First-principles data

DFT (PBEsol) run on Pb2CuWO6 [I4/m, no. 87] finished: average DOS within approximately ±0.2 eV of the Fermi level = 0.118 states/eV per atom, spin polarization around the Fermi energy = 43.79 %, largest single-site spin moment (m_max) = 0.471 μB
SevenNet-l3i5 (machine-learned potential) run on NiSi [P63/mmc] finished: enthalpy of formation = -0.41 eV/atom; vs lab value: NiSi (Pnma): formation enthalpy -85.3 kJ/mol (298 K)
MACE-MPA-0 (machine-learned potential) run on ordered AlIn0.5Ga0.5O3 [P-6m2, no. 187] (remark: without LO-TO splitting) finished: highest-frequency Γ mode without LO–TO splitting = 829 cm⁻¹
rev-vdW-DF2 run on Sb2Te2S [R3m, no. 160] finished: enthalpy of formation = -0.19 eV/atom
rev-vdW-DF2 run on Ge2As2Te5 [P-3m1, no. 164], under biaxial strain of -1% in the (0001) plane finished: volume = 27.4 Å3/atom
DFT (PBEsol) run on In3AsSb2 [I-4m2], +1.5% biaxial strain in the (001) plane (remark: without LO-TO splitting) finished: highest-frequency Γ mode without LO–TO splitting = 189 cm⁻¹
DFT (PBEsol) run on ordered Hf0.5Zr0.5Ta1.5Nb0.5C3 [Cm, no. 8] finished: volume = 11.4 Å3/atom
PBE0@PBE run on Li2TaNbO6 [R-3], +1% biaxial strain in the (0001) plane finished: calculated lowest direct bandgap = 5.540 eV
GLLB-SC run on BaSrAsI [R3m, no. 160] finished: calculated lowest direct bandgap = 2.943 eV
DFT (PBE) run on ordered Ge0.25Si0.75O2 [Fmm2, no. 42] finished: calculated band gap = 4.92 eV
DFT (PBEsol) run on L21 Co2FeSi finished: lattice parameter along the a axis = 5.551 Å, density ρ = 7.835 g cm⁻³, average nearest-neighbour interatomic distance = 2.404 Å; vs lab value: a = 5.645 Å (powder XRD)
DFT (PBE) run on Al3PAs2 [Imm2, no. 44], at 1.5 gigapascals finished: maximum distance from P to its first-shell neighbors = 2.394 Å, volume strain εV = -1.970 %
PBEsol+D3 run on ordered Cd0.5Zn0.5S [P3m1, no. 156] finished: volume = 21.3 Å3/atom
PBEsol+SOC run on B2 CdY finished: calculated band gap = 0.00 eV
DFT (r2SCAN) run on YAl2P [P6_222, no. 180] finished: average DOS within approximately ±0.4 eV of the Fermi level = 0.500 states/eV per atom
DFT (r2SCAN) run on InBe4Au3 [R3, no. 146] finished: density ρ = 11.34 g cm⁻³, average nearest-neighbour interatomic distance = 2.429 Å, lattice parameter along the a axis = 6.646 Å, c = 8.516 Å, mean distance between the indium site and the 13 closest atoms = 2.772 Å